## B2AsP (Pmc21, orthorhombic)
DFT (PBEsol) results
volume: 12.5 Å³ per atom

## HfTi2SiO8 (Imm2, orthorhombic)
r2SCAN meta-GGA results
volume: 10.3 Å³ per atom

## In2Ga3P5 (Imm2, orthorhombic)
HSE06 hybrid DFT results
volume: 22.4 Å³ per atom

## PtTeS4 (P-1)
HSE06+D3(BJ) results
volume: 20.5 Å³ per atom

## triclinic CaGe2O5
DFT (PBEsol) results
volume: 11.4 Å³ per atom
expt.: volume = 11.35 Å³/atom (diffraction)

## indium (P63/m, hexagonal)
PET-OMat-S (machine-learned potential) results
volume: 29.4 Å³ per atom
expt.: In (I4/mmm): volume = 26.14 Å³/atom (diffraction)

## Au2InAlTe4 (I-42m, tetragonal)
r2SCAN+SOC results
volume: 31.5 Å³ per atom

## dimolybdenum carbide (Pbcn, orthorhombic)
r2SCAN meta-GGA results
volume: 12.4 Å³ per atom

## Ca2HgI4 (R-3m, rhombohedral)
SCAN+rVV10 results
volume: 40.8 Å³ per atom

## LaLuO3 (P3m1)
r2SCAN meta-GGA results
volume: 14.6 Å³ per atom

## Cs2PdH2 (Pnnm)
r2SCAN meta-GGA results
volume: 32.7 Å³ per atom

## Sb6SSe3Te5 (Cm, monoclinic)
r2SCAN+D4 results
volume: 30.5 Å³ per atom

## Ta4OsRu3 (C2, monoclinic)
DFT (PBEsol) results
volume: 15.7 Å³ per atom

## Si2CSn (P2/m, monoclinic)
MS-B86bl results
volume: 18.7 Å³ per atom

## CuGe2As3 (Cc)
DFT (PBEsol) results
volume: 21.8 Å³ per atom

## AsSeCl (C2/m, monoclinic)
HSE06+D3 results
volume: 25.3 Å³ per atom